Computed values

Q: What does MACE-MPA-0 (machine-learned potential) give for InGaAlAs<sub>3</sub> (No. 156) (constrained to the InGaAlSb<sub>3</sub> lattice)?
A: The c<sub>44</sub> is 20.31 GPa, the Poisson's ratio ν<sub>H</sub> in the Hill approximation is 0.086, the isotropic aggregate V<sub>P</sub> is 3.587 km/s, the polycrystalline transverse sound velocity is 2.414 km/s and the Θ<sub>D</sub> (elastic) is 247.6 K.

Task: estimate the PBE+D3(BJ) result for TlGaSeTe (No. 187).
Answer: c<sub>44</sub> 7.85 GPa and Poisson's ratio ν<sub>H</sub> in the Hill approximation 0.280

Task: estimate the PET-OMAD-S (machine-learned potential) result for Be<sub>3</sub>Zn<sub>3</sub>SSe<sub>5</sub> (No. 156).
Answer: c<sub>44</sub> 32.22 GPa, Poisson's ratio ν<sub>H</sub> in the Hill approximation 0.275, isotropic aggregate V<sub>P</sub> 5.073 km/s, polycrystalline transverse sound velocity 2.826 km/s and Θ<sub>D</sub> (elastic) 350.4 K

Q: What does EAM (force field) give for Fe<sub>3</sub>Pd<sub>4</sub>Pt (No. 139)?
A: The c<sub>44</sub> is 90.74 GPa, the Poisson's ratio ν<sub>H</sub> in the Hill approximation is 0.350, the isotropic aggregate V<sub>P</sub> is 4.706 km/s, the polycrystalline transverse sound velocity is 2.262 km/s and the Θ<sub>D</sub> (elastic) is 317.2 K.

Task: estimate the PET-OMat-S (machine-learned potential) result for Mg<sub>2</sub>CdSn<sub>2</sub>S<sub>5</sub> (No. 139).
Answer: c<sub>44</sub> 13.86 GPa

Q: What does GGA-PBE give for bcc Ta?
A: The c<sub>44</sub> is 79.22 GPa, the Poisson's ratio ν<sub>H</sub> in the Hill approximation is 0.346, the isotropic aggregate V<sub>P</sub> is 4.240 km/s, the polycrystalline transverse sound velocity is 2.056 km/s and the Θ<sub>D</sub> (elastic) is 261.3 K.
Measurements on it find a C44 of 82.6 GPa (single crystal), a Poisson's ratio of 0.34 (polycrystal, 295 K), a longitudinal speed of sound of 4100 m/s (bcc), a transverse speed of sound of 2090 m/s, or 2.09 km/s (isotropic, derived from tabulated elastic moduli) and a Debye temperature of 240 K (low-temperature value).

Q: What does GFN1-xTB (tight binding) give for Si<sub>3</sub>Ge<sub>2</sub>Sn (No. 156)?
A: The c<sub>44</sub> is 24.77 GPa, the Poisson's ratio ν<sub>H</sub> in the Hill approximation is 0.316, the Vickers hardness H<sub>V</sub> from an empirical formula is 4.529 GPa, the isotropic aggregate V<sub>P</sub> is 5.298 km/s, the polycrystalline transverse sound velocity is 2.751 km/s and the Θ<sub>D</sub> (elastic) is 316.4 K.

Task: estimate the MACE-MPA-0 (machine-learned potential) result for CsGeI<sub>2</sub>Br (No. 123).
Answer: c<sub>44</sub> 9.68 GPa, Poisson's ratio ν<sub>H</sub> in the Hill approximation 0.261, isotropic aggregate V<sub>P</sub> 2.858 km/s, polycrystalline transverse sound velocity 1.626 km/s and Θ<sub>D</sub> (elastic) 155.8 K

Task: estimate the SevenNet-l3i5 (machine-learned potential) result for Cu2TlGaS4 (I-4).
Answer: c<sub>44</sub> 29.11 GPa

Q: What does MACE-MPA-0 (machine-learned potential) give for CsPd<sub>2</sub>O<sub>3</sub> (No. 166)?
A: The c<sub>44</sub> is 11.85 GPa, the Poisson's ratio ν<sub>H</sub> in the Hill approximation is 0.338, the isotropic aggregate V<sub>P</sub> is 3.698 km/s, the polycrystalline transverse sound velocity is 1.829 km/s and the Θ<sub>D</sub> (elastic) is 227.3 K.

Task: estimate the PET-OMat-S (machine-learned potential) result for InBP<sub>2</sub> (No. 160).
Answer: c<sub>44</sub> 46.35 GPa, Poisson's ratio ν<sub>H</sub> in the Hill approximation 0.268, Vickers hardness H<sub>V</sub> from an empirical formula 6.659 GPa, isotropic aggregate V<sub>P</sub> 5.716 km/s, polycrystalline transverse sound velocity 3.218 km/s and Θ<sub>D</sub> (elastic) 404.6 K

Q: What does MACE-MPA-0 (machine-learned potential) give for HfTi<sub>2</sub>C<sub>3</sub> (No. 164)?
A: The c<sub>44</sub> is 204.6 GPa, the Poisson's ratio ν<sub>H</sub> in the Hill approximation is 0.200, the isotropic aggregate V<sub>P</sub> is 8.062 km/s, the polycrystalline transverse sound velocity is 4.938 km/s and the Θ<sub>D</sub> (elastic) is 729.0 K.

Q: What does PET-OMat-S (machine-learned potential) give for SnSi5C6 (P3m1)?
A: The c<sub>44</sub> is 138.5 GPa.

Q: What does PET-OMat-S+D3(BJ) (machine-learned potential) give for InS (No. 160)?
A: The c<sub>44</sub> is 11.11 GPa and the Poisson's ratio ν<sub>H</sub> in the Hill approximation is 0.247.

Task: estimate the RPBE result for In2GaSb3 (P3m1).
Answer: c<sub>44</sub> 18.99 GPa

Q: What does EAM (force field) give for CoNiCuAl3 (P3m1)?
A: The c<sub>44</sub> is 22.39 GPa, the Poisson's ratio ν<sub>H</sub> in the Hill approximation is 0.382, the isotropic aggregate V<sub>P</sub> is 4.595 km/s, the polycrystalline transverse sound velocity is 2.008 km/s and the Θ<sub>D</sub> (elastic) is 284.6 K.

Task: estimate the PET-OMat-S (machine-learned potential) result for MnFePt<sub>6</sub> (No. 123).
Answer: c<sub>44</sub> 102.4 GPa

Task: estimate the MACE-MPA-0 (machine-learned potential) result for PtNiCu2 (R3m).
Answer: c<sub>44</sub> 57.81 GPa, Poisson's ratio ν<sub>H</sub> in the Hill approximation 0.326, isotropic aggregate V<sub>P</sub> 4.697 km/s, polycrystalline transverse sound velocity 2.387 km/s and Θ<sub>D</sub> (elastic) 339.3 K

Task: estimate the MACE-MPA-0 (machine-learned potential) result for Co<sub>3</sub>Cu<sub>3</sub>Sn<sub>2</sub> (No. 166).
Answer: c<sub>44</sub> 33.15 GPa, Poisson's ratio ν<sub>H</sub> in the Hill approximation 0.397, isotropic aggregate V<sub>P</sub> 4.557 km/s, polycrystalline transverse sound velocity 1.887 km/s and Θ<sub>D</sub> (elastic) 267.3 K

Q: What does GGA-PBE give for SnGe (No. 186)?
A: The c<sub>44</sub> is 23.95 GPa.

Task: estimate the PET-OMat-S (machine-learned potential) result for MgHgS<sub>2</sub> (No. 115) (constrained to the CdHgS<sub>2</sub> lattice).
Answer: c<sub>44</sub> 25.81 GPa

Q: What does PET-OMat-S (machine-learned potential) give for In<sub>4</sub>P<sub>2</sub>AsSb (No. 160)?
A: The c<sub>44</sub> is 23.48 GPa, the Poisson's ratio ν<sub>H</sub> in the Hill approximation is 0.275, the Vickers hardness H<sub>V</sub> from an empirical formula is 3.744 GPa, the isotropic aggregate V<sub>P</sub> is 3.984 km/s, the polycrystalline transverse sound velocity is 2.220 km/s and the Θ<sub>D</sub> (elastic) is 237.9 K.

Q: What does AM05 give for rock-salt TiC?
A: The c<sub>44</sub> is 170.5 GPa, the Poisson's ratio ν<sub>H</sub> in the Hill approximation is 0.214, the isotropic aggregate V<sub>P</sub> is 10.14 km/s, the polycrystalline transverse sound velocity is 6.117 km/s and the Θ<sub>D</sub> (elastic) is 938.9 K.
Measurements on it find a C44 of 178 GPa (single crystal, 298 K), a Poisson's ratio of 0.19 (ceramic, 298 K, hot-pressed, pulse echo overlap), a longitudinal speed of sound of 10.09 km/s (ceramic, 96% dense, pulse-echo ultrasonic), a transverse speed of sound of 6.1 km/s (ceramic, 96% dense, pulse-echo ultrasonic) and a Debye temperature of 845 K (calorimetric, per gram-atom of alloy, low-temperature heat capacity).

Q: What does SevenNet-l3i5 (machine-learned potential) give for PtPdSi (No. 189)?
A: The c<sub>44</sub> is 40.72 GPa.

Task: estimate the PET-OMat-S+D3(BJ) (machine-learned potential) result for Ga<sub>5</sub>Al<sub>3</sub>S<sub>8</sub> (No. 156).
Answer: c<sub>44</sub> 11.37 GPa and Poisson's ratio ν<sub>H</sub> in the Hill approximation 0.243

Task: estimate the MACE-MPA-0 (machine-learned potential) result for Ca<sub>3</sub>AlN<sub>3</sub> (No. 123).
Answer: c<sub>44</sub> 33.25 GPa

Q: What does GGA-PBEsol give for Ge<sub>3</sub>C<sub>5</sub> (No. 215)?
A: The c<sub>44</sub> is 217.5 GPa, the Poisson's ratio ν<sub>H</sub> in the Hill approximation is 0.185, the Vickers hardness H<sub>V</sub> from an empirical formula is 27.15 GPa, the isotropic aggregate V<sub>P</sub> is 9.070 km/s, the polycrystalline transverse sound velocity is 5.640 km/s and the Θ<sub>D</sub> (elastic) is 853.2 K.

Q: What does PET-OMat-S (machine-learned potential) give for CdCoO<sub>2</sub> (No. 115) (remark: not the ground state)?
A: The c<sub>44</sub> is 33.44 GPa, the Poisson's ratio ν<sub>H</sub> in the Hill approximation is 0.398, the isotropic aggregate V<sub>P</sub> is 4.901 km/s, the polycrystalline transverse sound velocity is 2.015 km/s and the Θ<sub>D</sub> (elastic) is 278.7 K.

Task: estimate the GGA-PBEsol result for alpha-quartz SiO2 (P3221) (remark: doubtful: the cell is unstable against strain in DFT).
Answer: c<sub>44</sub> 52.50 GPa
In the lab, SiO2 (P3221) shows a C44 of 57.94 GPa (quartz, single crystal, constant electric field).

Task: estimate the MACE-MPA-0 (machine-learned potential) result for InGa2AlO6 (R3).
Answer: c<sub>44</sub> 74.02 GPa

Q: What does MACE-MPA-0 (machine-learned potential) give for Au<sub>2</sub>Cu<sub>2</sub>InSb (No. 107)?
A: The c<sub>44</sub> is 18.55 GPa, the Poisson's ratio ν<sub>H</sub> in the Hill approximation is 0.387, the isotropic aggregate V<sub>P</sub> is 3.113 km/s, the polycrystalline transverse sound velocity is 1.337 km/s and the Θ<sub>D</sub> (elastic) is 168.9 K.

Q: What does MACE-MPA-0 (machine-learned potential) give for PbB<sub>2</sub>SiO<sub>6</sub> (No. 148)?
A: The c<sub>44</sub> is 43.84 GPa, the Poisson's ratio ν<sub>H</sub> in the Hill approximation is 0.301, the isotropic aggregate V<sub>P</sub> is 6.461 km/s, the polycrystalline transverse sound velocity is 3.450 km/s and the Θ<sub>D</sub> (elastic) is 522.1 K.